## chalcopyrite AgGaTe2, -1.5% (110) biaxial strain
PET-OMat-S (machine-learned potential) results
volume: 31 Å³/atom
lab value: unstrained AgGaTe2 (I-42d): volume = 29.51 Å³/atom (diffraction)

## Ga2SiSe in I-42d, tetragonal
TM results
remark: doubtful: the cell isn't fully relaxed
hole mass (harmonic mean over directions): 0.205 m_e

## Hf2ZrSe4Te2 in P3m1
r2SCAN+rVV10 results
volume: 27 Å³/atom

## Zn3In2Se6 in R3
PBEsol results
volume: 25 Å³/atom

## BaRh2GeP in I4mm, tetragonal
PET-OMAD-S (machine-learned potential) results
shear modulus (Hill average): 39.24 GPa
Young's modulus (Hill average): 100.7 GPa
elastic constant C11: 154.5 GPa
elastic constant C12: 86.96 GPa
elastic constant C13: 53.17 GPa
elastic constant C33: 73.34 GPa

## In2Ga3P3As2 in R3m, rhombohedral, +1.5% (11-20) biaxial strain
r2SCAN results
energy relative to the unstrained cell: 5.003 meV/atom
mean in-plane stress, positive in tension: 2.242 GPa

## YScN2 in C2/m
PBEsol results
bulk modulus: 185 GPa

## LuHBr2 in P6_3/mmc, hexagonal
CAM-B3LYP results
calculated smallest direct gap: 7.653 eV

## Ba2Bi2O2S3 in C2/m, monoclinic, -1.5% (100) biaxial strain
HSE06 results
calculated band gap: 2.3 eV

## FeSi-type RuSi in P2_13, cubic, -1.5% [001] uniaxial strain
HISS results
volume: 13 Å³/atom

## Cs3AuC4N4 in R3c, rhombohedral
PBEsol results
shear modulus (Hill average): 2.93 GPa
Young's modulus (Hill average): 8.09 GPa
elastic constant C11: 13.44 GPa
elastic constant C12: 7.31 GPa
elastic constant C13: 12.09 GPa

## B2PAs in I-42d, tetragonal, -4.5% [110] uniaxial strain
PBEsol results
volume: 12 Å³/atom

## CaZnGe in P4/nmm, tetragonal, using the CaZnSn cell parameters
PBEsol results
density of states within about 0.2 eV of the Fermi level: 0.219 states/eV per atom
resistivity times mean free path, ρλ (mean over directions): 59.40 10⁻¹⁶ Ω m²
resistivity times mean free path, ρλ (in the basal plane): 42.33 10⁻¹⁶ Ω m²

## IrTeBr in P3m1, trigonal
PET-MAD-S 1.6+D3(BJ) (machine-learned potential) results
elastic constant C44: 13.05 GPa
Poisson's ratio (Hill average): 0.269

## SrZnSbH in P3m1
LDA results
mean electron effective mass: 0.23 m_e

## Rb2NaAsCl6 in Fm-3m, cubic
GW (G₀W₀@HSE06) results
onset of strong absorption (10 per μm): 5.545 eV
reflectance at 589 nm: 8.042 %
refractive index at 589 nm: 1.792
extinction coefficient at 589 nm: 0.000
refractive index at 193 nm: 2.214
extinction coefficient at 193 nm: 1.275